First-principles data

PBEsol gives Mn$_{2}$AlAs$_{3}$ (manganese aluminum arsenide) (#187) (at 9 GPa) a lattice constant a of 3.755 Å, a lattice constant c of 7.060 Å, a density of 6.967 g/cm³ and a mean distance to the nearest neighbour of 2.350 Å.
PW91 gives the Sc-Zn compound ScZn$_{4}$ (#139) a density of states at the Fermi level of 0.259 states/eV per atom.
As measured, unstrained K2NaAlF6 (Fm-3m) has a volume of 13.36 Å³/atom (diffraction). PET-MAD-S 1.6 (machine-learned potential) predicts that K2NaAlF6 (Fm-3m) (+1% biaxial strain in the (111) plane) has a volume of 13.3 Å³ per atom.
PBEsol predicts that spinel Ge$_{3}$N$_{4}$ (+1.5% biaxial strain in the (001) plane, other dimensions held) has a lowest optical phonon at the zone centre (negative if imaginary) of 138.7 cm⁻¹.
HSE06@PBE gives TlInBi2F8 (Cm) (+1% uniaxial strain along [100], other dimensions held) a calculated band gap of 4.32 eV.
LDA predicts that ZrSnS4 (P2/m) has a bulk modulus of 45 GPa.
GFN1-xTB (tight binding) gives InGaN$_{2}$ (indium gallium nitride) (#156) (+1.2% uniaxial strain along [0001]) a lowest optical phonon at the zone centre (negative if imaginary) of 79.64 cm⁻¹.
PBE+SOC gives MgGeNP (#156) (+2% uniaxial strain along [11-20]) a calculated smallest direct gap of 1.929 eV.
PET-MAD-S 1.6 (machine-learned potential) predicts that M'-type YTaO$_{4}$ (+3% biaxial strain in the (100) plane, other dimensions held) has an energy relative to the unstrained cell of 21.75 meV/atom and a mean in-plane stress, positive in tension of 8.736 GPa.
LDA predicts that Be$_{4}$I$_{5}$Br$_{3}$ (#1) (at 1 GPa) has a calculated smallest direct gap of 4.467 eV.
PBE gives GeCSe$_{4}$ (#9) an energy of formation of 0.26 eV per atom.
SevenNet-l3i5 (machine-learned potential) predicts that LaSi$_{2}$TaO$_{8}$ (#119) (remark: without LO-TO splitting) has a top optical phonon of 1021 cm⁻¹.